Computed values

1. InSb<sub>3</sub>Se<sub>4</sub>Te<sub>2</sub> [R3m]: r2SCAN+rVV10 volume 28 Å³/atom
2. 1T-SnSe2 [P-3m1]: r2SCAN+rVV10 volume 26 Å³/atom; vs expt.: volume = 25.64 Å³/atom (diffraction)
3. AlCu<sub>2</sub>Ti [Fm-3m]: AM05 volume 13 Å³/atom; vs expt.: volume = 13.66 Å³/atom (diffraction)
4. Al<sub>2</sub>Ga<sub>2</sub>P<sub>3</sub>Sb [Amm2]: DFT-PBEsol volume 22 Å³/atom
5. CuNiRuTa [Pmmm], -2.4% biaxial strain in the (001) plane: DFT-PBEsol volume 13 Å³/atom
6. NbNi<sub>2</sub> [Cmcm], +0.8% biaxial strain in the (001) plane: SevenNet-0 (machine-learned potential) volume 13 Å³/atom
7. MgZn3S2Te2 [Amm2]: SCAN+rVV10 volume 24 Å³/atom
8. CdCu<sub>2</sub>SeSnTe<sub>3</sub> [Cm]: DFT-r2SCAN volume 29 Å³/atom
9. CSi<sub>3</sub> [P3m1]: WC volume 15 Å³/atom
10. In<sub>2</sub>S<sub>2</sub>Se<sub>2</sub>Zn [P1]: DFT-PBEsol volume 25 Å³/atom
11. HfZrAl4 [F-43m]: DFT-r2SCAN volume 17 Å³/atom
12. NaCl-type MgTe: DFT-PBEsol volume 26 Å³/atom; vs expt.: MgTe (P63mc): volume = 32.42 Å³/atom (diffraction)
13. CuPt-ordered AsGa<sub>2</sub>P [R3m]: DFT-PBEsol volume 21 Å³/atom
14. Cd<sub>2</sub>Ti [P6/mmm]: rSCAN volume 20 Å³/atom
15. OZr<sub>2</sub> [P-3m1]: HISS volume 16 Å³/atom
16. Ca6Mg3AgAu2 [Cmmm]: DFT (LDA) volume 25 Å³/atom
17. CdZn2S3 [P3m1], at 1.5 GPa: DFT-PBEsol volume 21 Å³/atom
18. InAl2N3 [Imm2]: PET-OMat-S (machine-learned potential) volume 12 Å³/atom
19. wurtzite OZn, -1.5% biaxial strain in the (10-10) plane: Tersoff (force field) volume 12 Å³/atom; vs expt.: unstrained OZn (P63mc): volume = 11.90 Å³/atom (293 K, diffraction)
20. L12 Ir<sub>3</sub>Ti, -1% biaxial strain in the (001) plane: OFR2 volume 14 Å³/atom; vs expt.: unstrained Ir3Ti (Pm-3m): volume = 14.36 Å³/atom (diffraction)
21. Ca<sub>3</sub>MgO [Pm-3m]: BLYP volume 25 Å³/atom
22. zincblende BP, -2.4% uniaxial strain along [001]: r2SCANh volume 11 Å³/atom; vs expt.: unstrained BP (F-43m): volume = 11.68 Å³/atom (diffraction)
23. BiNa<sub>2</sub>Rb [Fm-3m]: DFT-r2SCAN (remark: doubtful: two programs disagree under PBEsol) volume 32 Å³/atom
24. AuPdPtSn<sub>2</sub> [P3m1]: DFT-r2SCAN volume 20 Å³/atom
25. L12 TiPd3 [Pm-3m]: r2SCAN-L volume 15 Å³/atom; vs expt.: volume = 13.94 Å³/atom (diffraction)
26. PdSi<sub>2</sub>Zr [R-3m]: PET-OMat-S (machine-learned potential) volume 17 Å³/atom
27. MgO<sub>2</sub>Zn [Pmn2<sub>1</sub>], +0.8% biaxial strain in the (001) plane: rigid-ion Morse (force field) volume 12 Å³/atom
28. H<sub>4</sub>InNa [Cmcm]: r2SCAN+D3(BJ) volume 14 Å³/atom
29. Ca<sub>2</sub>Cu<sub>3</sub> [P-3m1]: MS1 volume 24 Å³/atom
30. ε-NTi<sub>2</sub>: DFT-PBEsol volume 12 Å³/atom; vs expt.: volume = 12.37 Å³/atom (diffraction)
31. CuSiZn [F-43m]: DFT-PBEsol volume 15 Å³/atom
32. Cd6Te5Se [Cm], +2.25% biaxial strain in the (010) plane: MACE-MPA-0 (machine-learned potential) volume 37 Å³/atom